## TaIr (space group Pmma), W substituting for Ir (site 1 of 2), 1 in 12
HSE06 results
electronic density of states near the Fermi level (within about 0.4 eV): 0.578 states/eV per atom

## Zn3RhCa3 (space group P-1, no. 2)
EV93 results
electronic density of states near the Fermi level (within about 0.4 eV): 0.597 states/eV per atom

## W2Nb2S7Te (space group P3m1, no. 156), Sc_W center (site 2 of 2), 1 out of 6
PET-MAD-S 1.6 (machine-learned potential) results
remark: doubtful: it includes the strain energy of another functional's geometry
substitutional energy: -1.26 eV

## Pt2La3Ca (110) surface (space group Pmc2_1, no. 26), thickness t = 4.3 Å
r²SCAN results
work function φ: 2.69 eV

## BaYCo4P4 (space group P4/mmm)
PET-OMat-S (machine-learned potential) results
compression modulus: 98 GPa

## In2Rh4LaCa (space group P-6m2, no. 187)
PBEsol results
elastic stiffness constant C33: 91.64 GPa
elastic stiffness constant C44: 31.54 GPa
Poisson's ratio (Hill): 0.303
polycrystalline longitudinal elastic wave velocity v_l: 3.843 km/s
transverse sound velocity v_t of the polycrystalline aggregate: 2.042 km/s
θ_D^el: 251.7 K

## Mn2BaAs2O (space group P4/mmm, no. 123), Vac_Mn^{0} center, 24-atom host supercell, chemical potentials taken from the elemental phases
HSE06 results
remark: doubtful: it includes the strain energy of another functional's geometry
E_form: 1.55 eV

## Cu5AgCo (space group P1, no. 1), Fe_Cu center (next to 1 Ag, 1 Co and 10 Cu), 1 out of 20
PBEsol results
remark: doubtful: the cells may be in different spin or electronic states, so their differences needn't come from the stated change
spin polarization near the Fermi level: -29.70 %
M_tot per cell: 6.031 Bohr magnetons

## A15 IrNb3, Sb_Ir center, 25% Sb substitution
optB88-vdW results
electronic density of states near the Fermi level (within about 0.4 eV): 0.975 states/eV per atom

## Li2KSb (space group Pmmn, no. 59)
PET-OMat-S (machine-learned potential) results
cell volume per atom: 28.0 Å^3/atom

## tetragonal SrTiO3 (space group I4/mcm), Br substituting for O (6-fold site), 1 in 24
BLYP results
theoretical largest eigenvalue gap in the neighborhood of the Fermi level: 1.865 eV
theoretical energy of the lowest unoccupied state relative to the highest occupied state: 0.000 eV
expt.: SrTiO3 (perovskite, I4/mcm): band gap 3.25 eV (single crystal, 8 K, time-gated photoluminescence)

## YB (space group Cmcm), (100) surface, 5.3 Å film
HSE06 results
work function φ: 3.70 eV